Ti2Co2Ag (space group P4/mbm) by r²SCAN -> Neel temperature 180 K, mean field temperature 204 K, Curie Weiss temperature 84 K, magnon bandwidth 250 meV, fastest magnon speed 59 km/s, slowest magnon speed 47 km/s
IrRh2Ni (space group Pmmm) by r²SCAN -> Neel temperature 180 K, mean field temperature 236 K, Curie Weiss temperature 92 K, fastest magnon speed 34 km/s
rocksalt manganese sulfide by r²SCAN -> Neel temperature 176 K, mean field temperature 248 K, Curie Weiss temperature -453 K, magnon bandwidth 31 meV, fastest magnon speed 14 km/s [lab value: Néel temperature = 150 K (by neutron diffraction), Curie-Weiss temperature = -528 K (fcc magnetic ion lattice)]
Sn2Co2BaO7 (space group C2/m) by r²SCAN -> Neel temperature 112 K, mean field temperature 224 K, magnon bandwidth 49 meV, fastest magnon speed 17 km/s
VMnCs2Se4 (space group Fddd) by r²SCAN -> Neel temperature 25 K, mean field temperature 251 K, Curie Weiss temperature 16 K, magnon bandwidth 218 meV
CrGaS3 (space group Pnma) by r²SCAN -> Neel temperature 99 K, fastest magnon speed 4.3 km/s
NbV3Ru4 (space group P4/mmm) by r²SCAN -> Neel temperature 74 K
AlMn2Zr3 (space group P4/mmm) by r²SCAN -> Neel temperature 778 K, mean field temperature 962 K, Curie Weiss temperature 621 K, magnon bandwidth 221 meV, fastest magnon speed 33 km/s, slowest magnon speed 25 km/s
ZrCrAgS4 (space group P2/m) by r²SCAN -> Neel temperature 51 K, Curie Weiss temperature 49 K, fastest magnon speed 4.3 km/s, slowest magnon speed 1.6 km/s
Zn3Co2Hf3 (space group P-62m) by r²SCAN -> Neel temperature 262 K, Curie Weiss temperature 100 K, magnon bandwidth 344 meV, slowest magnon speed 43 km/s
ZrCrSi (space group Pnma) by r²SCAN -> Neel temperature 1000 K, slowest magnon speed 87 km/s
Li6Fe2O7 (space group P-1) by r²SCAN -> Neel temperature 178 K